compound & symmetry & case & functional & remark & result & experiment \\
\hline
Ti$_3$Ni$_4$ intermetallic & R$\bar{3}$ & platinum at the titanium position (PtTi), 1 out of 12 & r2SCAN & - & lattice constant a 11.15 Å; length of lattice vector c 5.010 Å; doped-site bond distance d$_{avg}$, averaged over the 10 nearest neighbours 2.673 Å; relative change in volume per atom -0.594 % & - \\
Zr$_6$CO$_2$ & - & (10$\bar{1}$0) surface slab, thickness: approx. 15 Å, indexing: ordered cell & PBEsol & - & electronic density of states near the Fermi level (within about 0.2 eV) 0.843 states/eV per atom & - \\
Fe4Co & Fmmm & (010) surface, 4.0 Å film & HSE06 & doubtful: it includes the strain energy of another functional's geometry & γ$_{surf}$ 2.35 J/m^2 & - \\
In2Al2N3P & Pm & - & r2SCAN+SOC & - & electronic density of states near the Fermi level (within about 0.4 eV) 0.041 states/eV per atom & - \\
Hf$_3$ZnP (hafnium zinc phosphide) & Cmcm & - & PBEsol & - & calculated bandgap energy 0.00 eV & - \\
Mo$_2$PtAl$_9$ intermetallic & R3 & neutral aluminum-on-molybdenum antisite (AlMo) (next to 9 Al and 3 Pt), 48-atom simulation cell & r2SCAN & - & mean radial shift ⟨Δr⟩ of the defect's first neighbours (negative if inward) -0.032 Å; maximum atomic displacement in the host lattice 0.348 Å & - \\
zinc-blende beryllium polonide & F$\bar{4}$3m & neutral beryllium vacancy (VBe), 32-atom cell, Be-rich growth conditions & HSE06 & doubtful: it includes the strain energy of another functional's geometry & ΔE$_f$ 1.73 eV & - \\
CaLa$_3$Pt$_2$ intermetallic & Pmc2$_1$ & (110) slab, 8.6 Å thick film & HSE06 & - & electronic density of states near the Fermi level (within about 0.2 eV) 0.700 states/eV per atom & - \\
LaRhAgGa$_2$ intermetallic & P4/nmm & - & PET-OMAD-S (machine-learned potential) & - & volume per atom 19.4 Å³/atom & - \\
CsHF & C2/m & potassium at the cesium position (KCs), 1 out of 8 & HSE06 & - & ΔE$_{sub}$ -0.01 eV & - \\
bismuth selenobromide & P6$_3$mc & - & HSE12 & - & calculated smallest direct gap 2.231 eV & BiSeBr (Pnma): smallest direct gap 1.54 eV (film, room-temperature photoluminescence peak) \\
VNi2Zn & P4/mmm & (110) surface, 3.6 Å film & HSE06 & - & WF 4.34 eV & - \\
Nb$_2$Mo$_3$ intermetallic & R$\bar{3}$m & - & MACE-MPA-0 (machine-learned potential) & - & volume per atom 16.6 Å³/atom & - \\
ScZrTiAl intermetallic & P4/nmm & neutral zirconium-on-titanium antisite (ZrTi), 32-atom simulation cell, with respect to the elemental phases & PET-OMat-S (machine-learned potential) & - & ΔE$_f$ -0.06 eV & - \\
GaInPSb & P3m1 & (11$\bar{2}$0) slab, 6.3 Å thick film & PBEsol & - & average nearest-neighbor distance 2.490 Å; distance between the top and bottom atomic planes of the slab 5.122 Å; minimum interatomic distance 2.343 Å & - \\
Ta$_2$Hf$_3$S$_2$Se$_8$ & Cm & freestanding sheet, 2 layers thick & rVV10 & - & WF 5.33 eV & - \\
In$_3$P$_2$Sb & Cmc2$_1$ & (110) slab, 4.2 Å thick film & LDA & - & CBM depth below vacuum 3.74 eV & - \\
Hf$_2$ZrSn$_2$S$_{10}$ (hafnium zirconium tin sulfide) & Cm & - & rVV10 & doubtful: the gap is so narrow that the bands may be inverted & electron effective mass m* 0.48 m₀ & - \\
NiCu$_2$Si (nickel copper silicide) & I$\bar{4}$m2 & neutral copper-on-nickel antisite (CuNi), 32-atom simulation cell & r2SCAN & - & electronic density of states near the Fermi level (within about 0.4 eV) 0.380 states/eV per atom & - \\
KZrF$_5$ (potassium zirconium fluoride) & Immm & (001) slab, 9.1 Å thick film & PET-MAD-S 1.6 (machine-learned potential) & - & γ$_{surf}$ 0.20 J/m^2 & - \\
Cd$_5$SeTe$_4$ & Imm2 & (100) slab, 9.1 Å thick film & HISS & - & E$_{vac}$ − E$_{VBM}$ 6.15 eV & - \\
ZrTaIr2 & P4/mmm & Co substituting for Ir, 1 in 16 & vdW-DF2 & - & electronic density of states near the Fermi level (within about 0.4 eV) 0.765 states/eV per atom & - \\
Rb2LiAlH6 & Fm-3m & (110) surface, 8.4 Å film & HSE06 & - & CBM depth below vacuum 1.92 eV & - \\
Zr$_2$Ta$_3$Si$_4$ (zirconium tantalum silicide) & P2$_1$/c & - & PBEsol & - & softest optical mode frequency at q = 0 (negative if unstable) 111.5 cm^-1 & - \\